DFT results

Ba$_{3}$ZrO$_{5}$ in No. 71
functional: DFT (r2SCAN)
V/N: 18 Å3/atom

Zn$_{2}$PCl in No. 33
functional: r2SCAN+rVV10
V/N: 22 Å3/atom

Si$_{2}$TeO$_{7}$ in No. 2
functional: r2SCAN+rVV10
V/N: 13 Å3/atom

ZnBe(CN$_{2}$)$_{2}$ in No. 21
functional: DFT (r2SCAN)
V/N: 11 Å3/atom

La$_{2}$YGa$_{2}$ in No. 127
functional: DFT (r2SCAN)
V/N: 29 Å3/atom

chalcopyrite lithium gallium ditelluride in No. 122
functional: DFT (r2SCAN)
V/N: 30 Å3/atom

Ca2ReH7 in Imm2
functional: DFT (r2SCAN)
V/N: 11 Å3/atom

Tc$_{4}$C in No. 164
functional: r2SCAN+rVV10
V/N: 13 Å3/atom

CuGa3As2Se2 in P-4m2
functional: hybrid DFT (HSE06)
V/N: 23 Å3/atom

W$_{2}$BeB$_{3}$ in No. 25
functional: DFT (PBEsol)
V/N: 9 Å3/atom

Ba$_{3}$Sr$_{2}$CaO$_{6}$ in No. 25
functional: DFT (r2SCAN)
V/N: 19 Å3/atom

BaPbTi$_{2}$O$_{6}$ in No. 25
functional: DFT (r2SCAN)
V/N: 13 Å3/atom

LiTlBeCl$_{6}$ in No. 1
functional: r2SCAN+rVV10
V/N: 22 Å3/atom

CsBeF$_{3}$ in No. 36
functional: DFT (r2SCAN)
V/N: 18 Å3/atom
expt.: CsBeF3 (Pnma): volume = 18.54 Å³/atom (diffraction)

LiSrSb in Pnma
functional: HSE06+D3
V/N: 25 Å3/atom
expt.: volume = 27.29 Å³/atom (diffraction)

KTlC$_{4}$ in No. 65
functional: r2SCAN+rVV10
V/N: 18 Å3/atom

Hg2Mo2O7 in P-1
functional: DFT (r2SCAN)
V/N: 15 Å3/atom

NaMnP in No. 129
functional: r2SCAN+rVV10
V/N: 18 Å3/atom

BaSr$_{2}$Cu$_{6}$Al$_{3}$ in No. 164
functional: DFT (r2SCAN)
V/N: 22 Å3/atom

PbZnTe$_{2}$ in No. 156
functional: r2SCAN+rVV10
V/N: 32 Å3/atom

Ac$_{3}$Ir in No. 62
functional: DFT (r2SCAN)
V/N: 36 Å3/atom

RaAuH2 in I4/mcm
functional: r2SCAN+rVV10
V/N: 18 Å3/atom

Ba$_{2}$BiSbO$_{6}$ in No. 12
functional: DFT (r2SCAN)
V/N: 16 Å3/atom
expt.: volume = 15.54 Å³/atom (diffraction)

Na$_{2}$SrSnS$_{4}$ in No. 42
functional: r2SCAN+rVV10
V/N: 23 Å3/atom
expt.: Na2SrSnS4 (R3c): volume = 24.32 Å³/atom (296 K, diffraction)